Calculated properties

We ran DFT (PBE) on NbTaO4 (Cmmm) and found that its formation energy is -2.6 eV per atom.
When Al4P3As (Amm2) (+2% biaxial strain in the (001) plane) is calculated with DFT (LDA), the me* is 0.34 m₀.
When Pb2TiHfO6 (Pmm2) (-2% biaxial strain in the (001) plane) is calculated with optB88-vdW (remark: doubtful), the me* is 1.10 m₀.
We ran DFT (r2SCAN) on La2Pd3IrPb4 (P4mm) (remark: doubtful: it includes the strain energy of another functional's geometry) and found that its formation energy is -0.6 eV per atom.
We ran DFT (LDA) on Ga2AlN2Sb (P3m1) and found that its cell volume per atom is 16 Å³ per atom.
We ran DFT (PBE) on Ni2GaAs (Pmc21) ([010]–[001] shear strain: +3%) and found that its near-Fermi-level density of states (DOS, window half-width ≈ 0.2 eV) is 0.376 states/eV per atom, its energy relative to the unstrained structure is 3.516 meV atom⁻¹ and its shear stress component is 2.727 GPa.
When In3AlP4 (R3m) (+1% biaxial strain in the (0001) plane) is calculated with DFT (PBEsol), the lowest optical phonon frequency at Γ (imaginary shown as negative) is 44.79 cm^-1.
When aluminum antimonide (R-3m) is calculated with DFT (PBEsol), the cell volume per atom is 22 Å³ per atom. In experiments on AlSb (F-43m), the volume is 28.86 Å³/atom (diffraction).